Within SOGGA11, MnK₂F₅ (P4/mmm, #123) (remark: not the ground state; doubtful: it includes the strain energy of another functional's geometry) is found to have a heat of formation of -2.40 eV atom⁻¹.

Sc₆N (P3̄1m, #162) (in the Sc₆O lattice) was studied in MS2, where its electronic DOS in a window of about ±0.2 eV centered on the Fermi energy equals 1.567 states/eV per atom.

Fe4STe3 (P4mm) (+4.5% biaxial strain in the (001) plane, other dimensions held) was studied in MGGAC, where its electronic DOS in a window of about ±0.2 eV centered on the Fermi energy equals 0.865 states/eV per atom, its spin polarisation of the electronic states near the Fermi level equals -32.37 % and its largest on-site spin moment equals 2.999 Bohr magnetons.

Within TM, IrRuNb₂O₈ (Imm2, #44) (+1% (001) biaxial strain) is found to have an electronic DOS in a window of about ±0.4 eV centered on the Fermi energy of 0.223 states/eV per atom, a spin polarisation of the electronic states near the Fermi level of -30.62 %, a largest on-site spin moment of 0.650 Bohr magnetons, a strain energy Es of 2.390 meV per atom and a half-trace of the in-plane stress tensor (compression negative) of 3.692 GPa.

Within DFT-PBEsol, Al₃Ga₅N₅As₃ (Pm, #6) is found to have a volume per atom of 15.1 Å³/atom.

MoGa6 (Fm-3m) was studied in DFT-r2SCAN (remark: doubtful: the cell is unstable against strain in DFT), where its C11 equals 141.4 GPa, its C12 equals 77.35 GPa and its C44 equals -22.79 GPa.

NaGeBiTe₃ (P3m1, #156) was studied in DFT-r2SCAN, where its heat of formation equals -0.42 eV atom⁻¹.

rhombohedral As was studied in HSE06+D3(BJ) (remark: doubtful: the k-mesh, or the interpolation on it, may be too coarse), where its electronic DOS in a window of about ±0.2 eV centered on the Fermi energy equals 0.038 states/eV per atom.

Within DFT-r2SCAN, Ag5Au2 (I4/mmm) (-2% biaxial strain in the (100) plane) (remark: doubtful) is found to have a strain energy Es of 8.535 meV per atom.

Ti2Pt6B (Fm-3m) was studied in AM05, where its electronic DOS in a window of about ±0.2 eV centered on the Fermi energy equals 1.647 states/eV per atom and its largest on-site spin moment equals 0.000 Bohr magnetons.

Within TASK, LiICl₂ (P6₃/mmc, #194) (at 0.5 GPa) is found to have a computed VBM–CBM gap of 1.72 eV.

Within DFT-PBEsol, MnCoGe (P63/mmc) is found to have a volume per atom of 11.7 Å³/atom.

Within PBEsol+DMFT, VWHfTe₆ (P3m1, #156) is found to have a maximum long-time d-shell magnetic moment in the paramagnetic phase of 1.417 Bohr magnetons, a largest instantaneous d-electron local moment of 2.297 Bohr magnetons and a quasiparticle mass renormalisation of 1.858.

Within DFT-PBEsol, KLuS2 (P63/mmc) is found to have a volume per atom of 23.9 Å³/atom. In the lab, KLuS2 (R-3m) shows a volume of 24.61 Å³/atom (301 K, diffraction).

Within DFT-HSE06, ordered Sr₀.₅Ca₁.₅Ge₃ (Pm, #6) is found to have a computed VBM–CBM gap of 0.00 eV.

CoFeTaTi (F4̄3m, #216) was studied in DFT-r2SCAN, where its electronic DOS in a window of about ±0.2 eV centered on the Fermi energy equals 0.601 states/eV per atom, its Fermi velocity averaged over the Fermi surface equals 3.356 10⁵ m/s, its spin polarisation of the electronic states near the Fermi level equals 61.71 %, its Voigt–Reuss–Hill shear modulus equals 85.79 GPa, its isotropic Young's modulus in the Voigt–Reuss–Hill (VRH) scheme equals 222.8 GPa and its C11 equals 307.4 GPa.